Calculated properties

Formula & Space group & System & Theory & Remark & Result & experimental value \\
\hline
Ni & - & - & MACE-MPA-0 (machine-learned potential) & - & Voigt–Reuss–Hill shear modulus 94.94 GPa; VRH Young's modulus 248.4 GPa; stiffness matrix element C11 290.1 GPa; stiffness matrix element C12 179.1 GPa; stiffness matrix element C44 136.0 GPa; Poisson's ratio (Voigt–Reuss–Hill average) 0.308 & shear modulus 77 GPa (approximate), Young's modulus 206 GPa (293 K), C11 246.5 GPa (cubic, single crystal, 298 K), C12 150 GPa (fcc, single crystal), C44 124.7 GPa (single crystal, 293 K, adiabatic), Poisson's ratio 0.31 (polycrystal, 295 K) \\
Ni6FePt & Fm-3m & -1.5% isotropic strain within the (001) plane & PET-OMat-S (machine-learned potential) & - & average volume per atom 11.4 Å3/atom & - \\
hexagonal-diamond Ge & P6_3/mmc & - & Tersoff (force field) & - & Voigt–Reuss–Hill shear modulus 58.08 GPa; VRH Young's modulus 138.8 GPa; stiffness matrix element C11 156.7 GPa; stiffness matrix element C12 39.42 GPa; stiffness matrix element C13 31.26 GPa; stiffness matrix element C33 164.9 GPa & Ge (Fd-3m): shear modulus 55.3 GPa, Young's modulus 138 GPa \\
Al2In2PSb3 & Pmm2 & - & PET-MAD-S 1.6 (machine-learned potential) & - & average volume per atom 29.5 Å3/atom & - \\
Ca2Sc2CAs2 & P-6m2 & +3.6% uniaxial strain along [0001] & hybrid DFT (HSE06) & - & calculated electronic band gap 0.00 eV & - \\
Co8MoNbTa2 & P3m1 & +0.8% isotropic strain within the (0001) plane & DFT (PBE) & - & unit-cell edge length a 4.787 Å; c-axis lattice parameter 7.654 Å; density 11.18 g/cm3; mean nearest-neighbour (NN) spacing 2.483 Å; d_min(Nb–first shell) 2.773 Å; maximum distance from Nb to its first-shell neighbors 2.969 Å & - \\
SnC & R3m & - & DFT (r2SCAN) & - & average volume per atom 16.1 Å3/atom & - \\
TaYO4 & I-4m2 & - & DFT-LDA & - & average volume per atom 14.3 Å3/atom & TaYO4 (P2/c): volume 12.25 Å³/atom (diffraction) \\
ZnCdS2 & P-4m2 & in the unit cell of CdZnSe2 & DFT-LDA & - & mean nearest-neighbour (NN) spacing 2.464 Å; ⟨d⟩ from the S site to its 4 NNs 2.504 Å & - \\
Ni2FeCr & Pmmm & -1.6% isotropic strain within the (001) plane & SevenNet-l3i5 (machine-learned potential) & - & strain energy 6.116 meV per atom; half-trace of the in-plane stress tensor (compression negative) -5.498 GPa & - \\
SnSi3 & P-4m2 & +2.4% [001]/[100] shear strain & DFT (PBEsol) & - & strain energy 2.227 meV per atom; shear stress τ 1.325 GPa & - \\
rock-salt NaF & Fm-3m & -1% biaxial strain in the (001) plane & GLLB-SC & - & calculated electronic band gap 12.61 eV & unstrained NaF (Fm-3m): band gap 11.0 eV \\
WTaSSe3 & P3m1 & - & DFT (r2SCAN) & - & electronic DOS in a window of about ±0.2 eV centered on the Fermi energy 0.426 states/eV per atom & - \\
L12 NiFe3 & - & - & DFT (PBEsol) & - & average volume per atom 10.9 Å3/atom & - \\
ZrHfO4 & P-4m2 & +1.6% isotropic strain within the (001) plane & DFT (PBEsol) & - & average volume per atom 11.2 Å3/atom & - \\
Co & Fm-3m & - & DFT (PBEsol) & - & θ_D from elastic constants 533.5 K & Debye temperature 410 K (cubic) \\
rhombohedral BiAgSe2 & - & - & PET-MAD-S 1.6 (machine-learned potential) & without LO-TO splitting & highest phonon wavenumber at q = 0 (without LO–TO splitting) 155 cm⁻¹ & - \\
Sc2O3 & R3m & uniaxially strained by +2.4% along [11-20] & CHGNet 0.3.0 (machine-learned potential) & - & strain energy 2.621 meV per atom; longitudinal stress in uniaxial tension (+) or compression (−) 2.510 GPa & - \\
MoSiC2 & P6_3mc & - & r2SCAN+rVV10+SOC & - & average volume per atom 11.6 Å3/atom & - \\
TiSiO4 & Cmmm & - & MACE-MPA-0+D3(BJ) (machine-learned potential) & - & bulk modulus K 262 GPa & - \\
GaInSb2 & F-43m & - & PET-MAD-S 1.6 (machine-learned potential) & - & Voigt–Reuss–Hill shear modulus 23.84 GPa; VRH Young's modulus 60.55 GPa; Γ-point frequency of the computational cell's topmost phonon branch 199.6 cm⁻¹; ΔE relative to the P-4m2 configuration 4.598 meV per atom; Poisson's ratio (Voigt–Reuss–Hill average) 0.270; empirical-model Hv 3.600 GPa & - \\
Ga2AlP3 & I-4m2 & - & r2SCAN+D3(BJ) & - & average volume per atom 20.3 Å3/atom & - \\
HfWCN & P4/mmm & - & DFT (PBEsol) & - & lowest Γ-point phonon frequency excluding acoustic modes (imaginary reported as negative) 99.86 cm⁻¹ & - \\
Mg4GeHfO8 & P3m1 & - & SevenNet-0 (machine-learned potential) & - & average volume per atom 12.0 Å3/atom & - \\
Al2TiHf3C2 & P-3m1 & P-3m1-type order, 0% pairs of dissimilar atoms & PET-MAD-S 1.6 (machine-learned potential) & - & average volume per atom 15.7 Å3/atom & - \\
CoV3O7 & R-3 & - & DFT (r2SCAN) & - & net magnetic moment μ 0.00 μB per atom & - \\
Nb3HfN4 & Imm2 & +3% isotropic strain within the (100) plane & DFT (PBEsol) & - & electronic DOS in a window of about ±0.2 eV centered on the Fermi energy 0.352 states/eV per atom; strain energy 37.11 meV per atom; half-trace of the in-plane stress tensor (compression negative) 17.97 GPa & - \\
Al2MgH8 & - & two-dimensional crystal & DFT-LDA & without LO-TO splitting & highest phonon wavenumber at q = 0 (without LO–TO splitting) 2058 cm⁻¹ & - \\
Sn2PtS6 & P-3m1 & - & DFT-LDA & doubtful: it includes the strain energy of another functional's geometry & enthalpy of formation -0.51 eV per atom & - \\
LiAg3Cl4 & P-43m & -3% biaxial strain in the (001) plane, other dimensions held & CHGNet 0.3.0 (machine-learned potential) & - & strain energy 6.357 meV per atom; half-trace of the in-plane stress tensor (compression negative) -1.494 GPa & - \\
Mn2PF & R-3m & - & DFT (PBE) & - & calculated electronic band gap 0.89 eV & - \\
AlGa2ScO6 & R3 & (0001) plane strained biaxially by -2.25%, remaining dimensions unchanged & DFT (PBE) & - & calculated direct band gap 4.825 eV & - \\